Calculated properties

formula, symmetry, system, measured, method, remark, result
double perovskite Cs2AgSbBr6, Fm-3m, -, -, DFT-PBE, -, elastic constant C44 7.07 GPa; Poisson's ratio (Hill average) 0.340; longitudinal speed of sound in a polycrystal 2.664 km/s; transverse speed of sound in a polycrystal 1.312 km/s; elastic Debye temperature 131.9 K
GaAl2BSb4, P3m1, -, -, SevenNet-0 (machine-learned potential), without LO-TO splitting, highest zone-center phonon 464 cm⁻¹
HfF2I2, Cmmm, [100] axis strained uniaxially by +0.8%, -, HSE06@PBE, -, calculated band gap 2.8 eV
TaSSe, -, "free-standing 2D crystal, with the lattice vectors of MoSSe", -, DFT (r2SCAN), -, mean distance to the nearest neighbour 2.478 Å; height between the outermost atoms 3.300 Å; mean distance from the Ta site to its 6 nearest neighbours 2.500 Å
moissanite-6H (silicon carbide), -, starting from P63mc structure 1, "volume 10.36 Å³/atom (6-layer polytype, diffraction)", non-SCC DFTB (tight binding), -, volume 11 Å³ per atom
AuIn4, Ccce, -1% biaxial strain in the (010) plane, -, WC, -, density of states within about 0.2 eV of the Fermi level 0.402 states/eV per atom
PbSeO4, C2/c, -, -, DFT-PBE, doubtful, electron effective mass 1.13 electron masses
Ba4Hf3ZrO10S2, P4mm, +2% equibiaxial strain in (001), -, DFT-PBE, -, volume 17 Å³ per atom